formula	symmetry	case	theory	result	experiment
TiZr2Mg	P4/mmm	-	r2SCAN	lattice constant a 3.038 Å; lattice constant c 9.376 Å; density 4.885 g/cm³; mean distance to the nearest neighbour 3.014 Å	-
Sr2AlNbO6	Fm-3m	-	r2SCAN	lattice constant a 7.789 Å; density 5.497 g/cm³; mean distance to the nearest neighbour 2.087 Å; mean distance from Sr to its 12 nearest neighbours 2.754 Å	a = 7.786 Å (experimental cell edge)
Fe2BiSbO8	Immm	+2.4% uniaxial strain along [100]	HSE06	lattice constant a 6.446 Å; lattice constant b 6.463 Å; lattice constant c 6.647 Å; density 6.842 g/cm³; mean transverse strain -0.896 %	-
ordered Hg0.2Zn0.8Te	R3m	under uniaxial strain of -1.5% in the [1-100] direction	HSE06	lattice constant a 4.359 Å; lattice constant c 54.20 Å; density 6.082 g/cm³; mean distance to the nearest neighbour 2.673 Å; shortest distance from Te to its first shell of neighbours 2.654 Å; longest distance from Te to its first shell of neighbours 2.803 Å	-